DFT results

* K2TiF6 (space group P63mc): r2SCAN ωLO,max 671 1/cm
* Li2CN2 (space group I4/mmm), electrons: r2SCAN+SOC thermopower at 900 K for a doping level of 1e+18 cm⁻³ -645 uV/K, thermopower at 900 K for a doping level of 1e+19 cm⁻³ -447 uV/K, thermopower at 900 K for a doping level of 1e+20 cm⁻³ -256 uV/K, thermopower at 900 K for a doping level of 1e+21 cm⁻³ -96 uV/K
* Co5AlO8 (space group R-3m), at 600 K: r2SCAN+U lattice thermal conductivity 22 W/m-K, lattice thermal conductivity without isotope scattering 22 W/m-K, lattice thermal conductivity of a polycrystal with 100 nm grains 13 W/m-K, lattice component of thermal diffusivity 5.5 mm²/s, isochoric heat capacity per unit volume 3.95 MJ/(m³ K), anharmonic phonon line width in % of frequency (heat-capacity-weighted average) 1.0
* CsNi(CN)2Br (space group I4/mmm): r2SCAN root-mean-square displacement of nitrogen along the c axis at 298 K 0.174 angstrom, rms displacement of N perpendicular to c at 298 K 0.122 angstrom, root-mean-square displacement of bromine along the c axis at 298 K 0.143 angstrom, rms displacement of Br perpendicular to c at 298 K 0.153 angstrom
* TiTaC2 (space group P4/mmm): PBEsol+SOC phonon energy at which the cumulative resistivity at 77 K reaches 50% of its total 19 meV
* Li2BaSiO4 (space group P63cm): r2SCAN specific heat at constant volume at 298 K 0.579 J/g·K
* BaMnV2O8 (space group C2/m): r2SCAN+U and HSE06 ε(0) 12.1
* Tl2O (space group R-3m): r2SCAN+SOC (remark: The undoped crystal's own electrons and holes change the coefficient by 10 μV/K or more up to 10¹⁸ per cm³ at 600 K and up to 10¹⁹ at 900 K, and the second set's often at heavier doping and lower temperature too. Those values, of which some even have their sign reversed, hang on the gap, and on giving electrons and holes the same relaxation time. r2SCAN usually makes a gap too narrow. HSE06 gives these bands a gap of 0.89 eV) intrinsic electrical conductivity divided by the relaxation time at 600 K 0.032 ×10¹⁸ per Ω m s, intrinsic electrical conductivity divided by the relaxation time at 900 K 0.54 ×10¹⁸ per Ω m s
* LaOI (space group P4/nmm), 600 K: r2SCAN+rVV10 phonon frequency below which 50% of the heat is carried for a grain size of 100 nm 62 1/cm, phonon frequency below which 90% of the heat is carried for a grain size of 100 nm 339 1/cm
* SrPdTeO6 (space group P312): r2SCAN atomic volume 14.1 Å³/atom
* Fe2SeS3 (space group Pm): r2SCAN Raman shift of the strongest line 307 1/cm, area fraction of the most intense Raman line in per cent 45, scattering efficiency of the most intense Raman band 15000 ×10⁻⁹ per cm per sr, combined scattering efficiency of all Raman-active modes 33000 ×10⁻⁹ per cm per sr, average electronic dielectric constant 16.25
* TaNbO2N2 (space group C2/m): r2SCAN average Ta vibrational frequency ωav 171 1/cm, average Nb vibrational frequency ωav 245 1/cm, average O vibrational frequency ωav 408 1/cm, average N vibrational frequency ωav 536 1/cm
* 2H-SiC (space group P63mc): r2SCAN atomic volume 10.3 Å³/atom; vs measured: volume 10.34 Å³/atom (diffraction)
* hexagonal V2N: r2SCAN electron-phonon resistivity at 300 K 37.0 micro-ohm cm
* YAgCr2O8 (space group I-4), at 600 K: r2SCAN cubic anharmonic force as a percentage of the harmonic force at classical thermal displacements 20, Γ_4ph as a percentage of Γ_total for heat-carrying phonons 20, coherence contribution to lattice thermal conductivity in percent 39
* Cu2MgO4 (space group I41/amd): r2SCAN single-axis rms displacement u_rms (Cu, 0 K) 0.039 angstrom, single-axis rms displacement u_rms (Mg, 0 K) 0.053 angstrom, single-axis rms displacement u_rms (O, 0 K) 0.057 angstrom